DFT results

BaHg2BiSb (P21/m) | PET-OMat-S (machine-learned potential) | heat of formation: -0.39 eV per atom
C<sub>6</sub>H<sub>2</sub>B<sub>2</sub>Cl<sub>2</sub>O<sub>4</sub> (P-1, triclinic) | HSE06+D3(BJ) | wavenumber of the lowest-lying optical phonon at the Brillouin zone centre (negative if imaginary): 44.90 cm-1
Heusler MnCo<sub>2</sub>Ge | HISS | magnetization M: 2.00 μ_B/atom [experiment: saturation moment per atom = 1.245 μB (5 K, SQUID magnetometry)]
manganese nickel germanide (MnNiGe) (P6<sub>3</sub>/mmc, hexagonal), spins up-up-down-down | r2SCAN meta-GGA | maximum site-projected spin moment: 3.741 Bohr magnetons
Ca2PtAu (Amm2) | GGA-PBEsol | density of states within about 0.2 eV of the Fermi energy: 0.348 states/eV per atom | average v<sub>F</sub>: 6.788 10⁵ m/s
C<sub>4</sub>H<sub>9</sub>NO<sub>4</sub>Se (Pc, monoclinic) | HSE06+D3(BJ) (remark: doubtful: the cell isn't fully relaxed) | atomic volume: 9.8 Å^3/atom
Ca4ZnTe5 (R-3m) | vdW-DF-cx (remark: doubtful: it includes the strain energy of another functional's geometry) | heat of formation: -1.41 eV per atom
rock-salt mercury(II) selenide (Fm-3m, cubic), at 4.5 GPa | r2SCAN meta-GGA | atomic volume: 22.4 Å^3/atom [experiment: HgSe (F-43m) at ambient pressure: volume = 27.98 Å³/atom (diffraction)]
BeZnHg₃Te₅ (Pm, monoclinic), biaxially strained by -1% in the (001) plane | HSE06 hybrid DFT | atomic volume: 30.9 Å^3/atom
Ti6CrWFe4 (I4/mmm) | PET-OMat-S (machine-learned potential) | wavenumber of the lowest-lying optical phonon at the Brillouin zone centre (negative if imaginary): 99.84 cm-1
barium mercury germanide (Ba<sub>3</sub>Hg<sub>4</sub>Ge<sub>2</sub>) (C2/m, monoclinic) | GGA-PBEsol | heat of formation: -0.56 eV per atom
Ti-Cu compound Ti<sub>2</sub>Cu<sub>3</sub> (Cmcm, orthorhombic) | EAM (force field) (remark: doubtful: it relaxed to a cell whose proportions differ from the given one's by over 8%) | bulk modulus K: 113 GPa
PbHfS3 (R3c) | r2SCAN meta-GGA | direction-averaged hole mass m<sub>h</sub> (harmonic mean): 0.683 m_0
Pd-Hg-In compound PdHgIn<sub>4</sub> (P4/mmm, tetragonal) | HSE06 hybrid DFT | calculated energy band gap: 0.00 eV
gold aluminum carbide (Au<sub>2</sub>Al<sub>2</sub>C<sub>3</sub>) (R3m, rhombohedral) | GGA-PBEsol | atomic volume: 13.2 Å^3/atom
GeSeTe, two-dimensional crystal, -1% biaxial strain in its plane | HSE06 hybrid DFT | electron work function: 5.25 eV
chalcopyrite CuBSe<sub>2</sub> (I-42d, tetragonal), -4.5% biaxial strain in the (001) plane | r2SCAN meta-GGA | atomic volume: 16.1 Å^3/atom
Y-Zn-Ga compound YZn<sub>2</sub>Ga<sub>2</sub> (I4/mmm, tetragonal) | PET-OMat-S (machine-learned potential) | bulk modulus K: 74 GPa
Ti-Au-Al-In compound Ti<sub>2</sub>Au<sub>2</sub>AlIn (P-4m2, tetragonal) | HSE06 hybrid DFT | atomic volume: 19.5 Å^3/atom
Sn<sub>5</sub>SSe<sub>8</sub>Te (P3m1, trigonal), on the lattice of Pt5SSe8Te | r²SCAN+D3(BJ) | density of states within about 0.4 eV of the Fermi energy: 0.169 states/eV per atom
yttrium selenide fluoride (P6<sub>3</sub>/mmc, hexagonal), on the lattice of YSF | EV93 | calculated energy band gap: 2.32 eV
Bi2Ge3O9 (P63/m), +1.5% biaxial strain in the (0001) plane | r2SCAN meta-GGA | strain component in the direction normal to (0001): -1.181 %
Hf-Ti-Au compound HfTiAu<sub>2</sub> (C2/m, monoclinic), +1.2% uniaxial strain along [100] | HSE06 hybrid DFT | calculated energy band gap: 0.00 eV
Zr-Mn-Rh compound Zr<sub>2</sub>MnRh (P4/mmm, tetragonal), P4/mmm order with 33% unlike pairs | GGA-PBEsol | density of states within about 0.4 eV of the Fermi energy: 0.509 states/eV per atom